At the HSE06+D3 level, Ge3Se5F2 (space group I-4) shows a theoretical minimum direct energy gap of 2.41 eV, a bandgap calculated with spin–orbit coupling (SOC) of 2.27 eV, a crystal density of 4.60 g/cc and an E_hull (compound itself excluded from the hull) of 13 meV/atom.

According to r2SCAN meta-GGA, BaTi16N20 (space group R-3m, No. 166) has an average volume per atom of 12 Å³ per atom.

According to r2SCAN meta-GGA, LiPa3O8 (space group I4/mmm) has a magnetic moment of 0.0 Bohr magnetons per atom.

At the r2SCAN meta-GGA level, the (001) face of Hf5TiC6 (space group P4/mmm, No. 123) (remark: on the first side of (001), N next to Hf, H to C and Hf) shows an activation barrier Ea for NH3(ads) dissociation calculated with the r2SCAN functional of 0.92 eV, a r²SCAN barrier height Eb for dissociative chemisorption of gaseous NH3 of 0.08 eV and a r2SCAN TS energy for NH3 dissociation relative to the gas-phase molecule and clean surface of 0.08 eV.

According to r2SCAN meta-GGA, a V_Cd⁰ center in Zr6PtCd (space group Pm-3, No. 200) (under cadmium-rich conditions) has an energy of formation of 3.2 eV.

According to HSE06 hybrid DFT, Ag2HfSi3O9 (space group P63/m, No. 176) has a ΔEf of -2.5 eV per atom.

At the DD-r2SCANH with spin-orbit coupling level, ScSiSe3 (space group R-3, No. 148) shows a theoretical Eg of 2.3 eV.

At the r2SCAN meta-GGA level, Sc2HfTaOs4 (space group R-3m, No. 166) shows a theoretical Eg of 0.0 eV.

At the r2SCAN meta-GGA level, wurtzite AlN shows a crystal density of 3.27 g/cc and an atomisation energy per atom of 5.82 eV per atom. Experimentally, AlN (P63mc) has a density of 3.27 g/cm³ (wurtzite, ceramic) and a cohesive energy of 266.96 kcal/mol (enthalpy of atomisation at 298.15 K).

According to r2SCAN meta-GGA, Mg8Rh5 (space group Fd-3m, No. 227) has a magnetic moment of 0.0 Bohr magnetons per atom.

At the learned potential, on a structure that it relaxed and DFT didn't level, the (001) face of Ir3Pt5P3 (space group I41md, No. 109) shows a machine-learning force field (MLFF) adsorption energy ΔE_ads of O at a geometry relaxed only with the MLFF of 0.42 eV.

According to r2SCAN+U, PtTi4O10 (space group I41/a) has a bulk modulus B0 of 188 GPa.

At the r2SCAN meta-GGA level, Hf5Sb3 (space group I4/mcm, No. 140) shows an average volume per atom of 21 Å³ per atom.

According to DFT (PBEsol), Y2Pd4AlSn (space group P4/mmm, No. 123) has a G-modulus of 17 GPa and a Young's modulus of elasticity of 48 GPa.

At the DFT (PBEsol) level, the (11-20) face of Zr2Ir3AlGe (space group R3m, No. 160) shows a surface energy σ of 2.1 J m-2.

At the HSE06 hybrid DFT level, Cs2ZrO3 (space group Cmcm) shows a theoretical Eg of 5.4 eV.

According to HSE06+D3, LiMgCdAlTe4 (space group I-4, No. 82) has a theoretical minimum direct energy gap of 2.73 eV, a bandgap calculated with spin–orbit coupling (SOC) of 2.43 eV, a crystal density of 4.70 g/cc and an E_hull (compound itself excluded from the hull) of 20 meV/atom.

At the QSGW with the vertex level, wurtzite MgTe shows a bandgap Eg (QSGW + vertex) of 4.33 eV and a minimum vertical gap Eg,dir at the vertex-corrected QSGW level of 4.33 eV. When it is measured, the band gap is 3.49 eV (β, wurtzite, direct).

At the HSE06 hybrid DFT level, TlGe23Si11O68(AsO4) (space group P1, No. 1) shows a theoretical Eg of 4.8 eV.

According to r2SCAN+rVV10, NaIn3Se3 (space group Pnnm) has a crystal density of 5.37 g/cc, an E_hull (compound itself excluded from the hull) of 3 meV/atom and an atomisation energy per atom of 3.22 eV per atom.

At the r2SCAN meta-GGA level, MgIn2S4 (space group Pnma, No. 62) shows an average volume per atom of 22 Å³ per atom. In experiments on MgIn2S4 (Fd-3m), the volume is 21.80 Å³/atom (diffraction).

At the r2SCAN+U level, MgVSiO4 (space group P4122, No. 91) shows a magnetic moment of 0.0 Bohr magnetons per atom.

At the r2SCAN meta-GGA level, TaNbC (space group Pnma, No. 62) shows a G-modulus of 146 GPa and a Young's modulus of elasticity of 369 GPa.

At the r2SCAN meta-GGA level, Fe2CoRhPd (space group I4mm, No. 107) shows a crystal density of 9.72 g/cc, an E_hull (compound itself excluded from the hull) of 59 meV/atom, an atomisation energy per atom of 4.85 eV per atom and a DOS at EF of 0.59 per eV per atom.